DFT results

Task: estimate the vdW-DF2 result for rhombohedral Ru2Mo3Cr in R-3m, no. 166 (+2.4% biaxial strain in the (11-20) plane).
Answer: volume per atom 16.4 Å^3/atom

Q: What does PET-OMat-S (machine-learned potential) give for rhombohedral nickel carbodiimide in R-3m, no. 166?
A: The volume per atom is 9.8 Å^3/atom.
Experimentally, NiCN2 (P63/mmc) has a volume of 9.98 Å³/atom (293 K, diffraction).

Task: estimate the hybrid DFT (HSE06) result for tetragonal Pb2Mn in I4/mcm, no. 140 (remark: not the ground state).
Answer: volume per atom 25.9 Å^3/atom

Q: What does CHGNet 0.3.0 (machine-learned potential) give for monoclinic SnMgPb2Se4 in P2/m, no. 10 (+1.5% uniaxial strain along [010])?
A: The volume per atom is 27.2 Å^3/atom.

Q: What does WC give for MAX-phase V2CGe?
A: The volume per atom is 11.7 Å^3/atom.

Q: What does DFT (r2SCAN) give for Cu2SnS3 in Cc (at 6 GPa)?
A: The volume per atom is 18.7 Å^3/atom.
Experiment gives Cu2SnS3 (Cc) at ambient pressure a volume of 20.06 Å³/atom (293 K, diffraction).

Q: What does PET-MAD-S 1.6 (machine-learned potential) give for rock-salt strontium selenide (-2.4% biaxial strain in the (001) plane)?
A: The volume per atom is 29.6 Å^3/atom.
Measurements on unstrained SrSe (Fm-3m) find a volume of 30.23 Å³/atom (diffraction).

Q: What does TM give for WMoIrRh in Pmmm?
A: The volume per atom is 14.7 Å^3/atom.

Q: What does hybrid DFT (HSE06) give for monoclinic Al2Ga3InSb6 in Cm, no. 8?
A: The volume per atom is 30.1 Å^3/atom.

Task: estimate the optB86b-vdW result for tetragonal TiNbC in P4/nmm, no. 129.
Answer: volume per atom 13.6 Å^3/atom

Q: What does MS2 give for CsCl-type calcium telluride?
A: The volume per atom is 29.9 Å^3/atom.
In experiments on CaTe (Fm-3m), the volume is 31.93 Å³/atom (diffraction).

Task: estimate the DFT (PBEsol) result for orthorhombic AlSc6N7 in Immm, no. 71 (+1.6% biaxial strain in the (001) plane).
Answer: volume per atom 11.1 Å^3/atom

Task: estimate the HISS result for cubic AlCoZnZr in F-43m, no. 216.
Answer: volume per atom 14.5 Å^3/atom

Q: What does HSEsol give for NbHfTaC3 in Imm2?
A: The volume per atom is 11.3 Å^3/atom.

Q: What does PET-OMat-S (machine-learned potential) give for tetragonal Cu2PtFe in P4mm, no. 99?
A: The volume per atom is 12.9 Å^3/atom.

Q: What does hybrid DFT (HSE06) give for chalcopyrite zinc tin arsenide (at 2 GPa)?
A: The volume per atom is 24.8 Å^3/atom.
Experimentally, ZnSnAs2 (I-42d) at ambient pressure has a volume of 25.04 Å³/atom (diffraction).

Q: What does DFT (PBEsol) give for cubic ZrSr6O8 in Fm-3m, no. 225?
A: The volume per atom is 17.1 Å^3/atom.

Task: estimate the DFT (PBEsol) result for YGaCu2Te4 in P2/m.
Answer: volume per atom 26.2 Å^3/atom

Q: What does DFT (r2SCAN) give for cubic Zn5Y in F-43m, no. 216?
A: The volume per atom is 16.9 Å^3/atom.
Measurements on Zn5Y (P6/mmm) find a volume of 17.00 Å³/atom (diffraction).

Task: estimate the r²SCAN+SOC result for hexagonal Ta2ZrC in P6_3/mmc, no. 194.
Answer: volume per atom 16.2 Å^3/atom

Q: What does PBEsol+D3(BJ) give for orthorhombic ordered MgS0.25Te0.75 in Pmn2_1, no. 31?
A: The volume per atom is 29.6 Å^3/atom.

Task: estimate the DFT (PBEsol) result for CsKLi4LaAcAs4 in Cm.
Answer: volume per atom 26.1 Å^3/atom

Task: estimate the HSEsol result for orthorhombic ordered Al0.5In0.5P0.25As0.25Sb0.5 in Fmm2, no. 42 (-1% uniaxial strain along [100]).
Answer: volume per atom 27.1 Å^3/atom

Q: What does DFT (PBEsol) give for AlB2-type hafnium diboride (-3% uniaxial strain along [11-20])?
A: The volume per atom is 9.5 Å^3/atom.
In the lab, unstrained HfB2 (P6/mmm) shows a volume of 9.90 Å³/atom (diffraction).

Q: What does r²SCAN+SOC give for rhombohedral ordered PbSe0.2Te0.8 in R-3m, no. 166?
A: The volume per atom is 33.6 Å^3/atom.

Task: estimate the MACE-MPA-0 (machine-learned potential) result for tetragonal PdBaGe3 in I4mm, no. 107.
Answer: volume per atom 22.5 Å^3/atom

Q: What does PET-OMAD-S (machine-learned potential) give for orthorhombic palladium diantimonide in Pnnm, no. 58?
A: The volume per atom is 23.4 Å^3/atom.
Experiment gives PdSb2 (Pa-3) a volume of 22.51 Å³/atom (diffraction).

Q: What does PET-OMat-S (machine-learned potential) give for tetragonal W3Si4 in I4/mmm, no. 139?
A: The volume per atom is 14.0 Å^3/atom.

Task: estimate the DFT (r2SCAN) result for trigonal AlGaTlP3 in P3m1, no. 156.
Answer: volume per atom 22.5 Å^3/atom

Task: estimate the HISS+SOC result for tetragonal AuZr2Y in P4mm, no. 99.
Answer: volume per atom 23.9 Å^3/atom

Task: estimate the MACE-MPA-0 (machine-learned potential) result for CsK2CeCl6 in R3.
Answer: volume per atom 38.7 Å^3/atom

Task: estimate the DFT (r2SCAN) result for monoclinic Cd3BeTe3S in Cm, no. 8.
Answer: volume per atom 28.9 Å^3/atom